Computed values

formula & space group & system & functional & calculated smallest valence-to-conduction band gap at the same k-point [eV] & observed \\
\hline
ZnSnO3 & R3c & -3.6% biaxial strain in the (0001) plane, other dimensions held & PBE0@PBE & 4.043 & unstrained ZnSnO3 (R3c): band gap = 3.4 eV \\
monoclinic GeSi₃O₈ & #10 & -1% biaxial strain in the (001) plane & GLLB-SC & 6.177 & - \\
rhombohedral InGa₃As₄ & #160 & - & PBE0+D3(BJ) & 1.054 & In0.25Ga0.75As (alloy, F-43m): band gap = 1.18 eV (film, strained on GaAs, optical measurement) \\
cubic BeY₃PS₄ & #215 & - & HSE06 & 2.501 & - \\
RbNaH2O2 & Pm & +3% biaxial strain in the (001) plane, other dimensions held & PBE0 & 4.807 & - \\
orthorhombic BaTeSe & #69 & -1% biaxial strain in the (010) plane & HSE06@PBE & 1.947 & - \\
ZnS & P3m1 & - & HSE06@PBE & 3.170 & ZnS (zinc blende, F-43m): band gap = 3.7 eV \\
rutile GeO₂ & #136 & +0.5% biaxial strain in the (001) plane & r2SCAN & 2.223 & unstrained GeO2 (rutile, P42/mnm): band gap = 4.68 eV \\
orthorhombic GaAlN₂ & #31 & - & HSE06 & 4.211 & - \\
tetragonal GeSe₂ & #122 & +4.5% uniaxial strain along [001] & r²SCAN+D3(BJ) & 1.958 & unstrained GeSe2 (P21/c): band gap = 2.74 eV (at an unstated temperature) \\
orthorhombic TiWO₅ & #25 & - & LDA & 0.469 & - \\
LiAlTe2 & I-42d & - & PBE & 2.450 & - \\
trigonal Mg₅ZnO₆ & #157 & at 10 GPa & HSE06@PBE & 5.045 & - \\
monoclinic In₂AlGaO₆ & #8 & -0.75% biaxial strain in the (001) plane & PBE0@PBE & 4.678 & - \\
ScAl2B5N8 & Cm & - & SCAN & 3.211 & - \\
trigonal HgZnS₂ & #156 & +3% uniaxial strain along [11-20] & LDA (VWN) & 0.217 & - \\
In8Se7S & P3m1 & - & LDA & 0.215 & - \\
cubic perovskite LaAlO₃ & - & -3% uniaxial strain along [111] & HSE06 & 4.854 & unstrained LaAlO3 (R-3c): band gap = 5.6 eV (single crystal, optical measurement) \\
rhombohedral GaAl₃O₆ & #148 & +1.5% uniaxial strain along [0001] & PBE & 4.592 & GaAl3O6 (alloy, R-3c): band gap = 7.88 eV (film, XPS energy-loss onset) \\
tetragonal CsRbClI & #99 & -3.6% biaxial strain in the (001) plane, other dimensions held & LDA & 3.911 & - \\
GeSnO3 & Amm2 & - & GW (G0W0 from PBE) & 3.339 & - \\
hexagonal ZnSe & #186 & on the lattice of MnSe & PBE0 & 2.495 & unstrained ZnSe (wurtzite, P63mc): band gap = 2.8 eV (0 K, direct) \\
orthorhombic Ba₂PbTiO₆ & #25 & - & revTPSS & 0.929 & - \\
monoclinic ZrGeSi₂O₈ & #5 & -3% biaxial strain in the (100) plane & PBEsol & 4.472 & - \\
orthorhombic Mg₃Ti₂O₇ & #36 & - & HSEsol & 4.426 & - \\
rhombohedral MgTiO₃ & #167 & - & vdW-DF-cx & 2.446 & MgTiO3 (R-3): band gap = 3.7 eV (298 K) \\
hexagonal Ba₃ReH₇ & #194 & - & HSE06@PBE & 1.389 & - \\
orthorhombic MgZnHgTe₃ & #44 & +1% biaxial strain in the (001) plane & PBE0@PBE & 2.091 & - \\
cubic Rb₂NaInF₆ & #225 & - & HSE06 & 7.778 & - \\
rhombohedral InGaZnO₄ & #160 & +0.75% biaxial strain in the (0001) plane & PBE+D3(BJ) & 1.081 & unstrained InGaZnO4 (R-3m): band gap = 3.27 eV (powder, optical gap) \\
GaAl3N4 & Pm & -1% biaxial strain in the (010) plane & HSE06@PBE & 4.984 & Al0.75Ga0.25N (alloy, wurtzite, P63mc): band gap = 5.25 eV (film, 300 K, deep-UV photoluminescence) \\
tetragonal CdPbS₂ & #115 & on the lattice of CdHgS2 & WC & 1.064 & - \\